Calculated properties

compound  measured  functional  volume [Å³/atom]
orthorhombic PdTi martensite  PdTi (Pm-3m): volume = 16.08 Å³/atom (diffraction)  DFT-PBE  15.7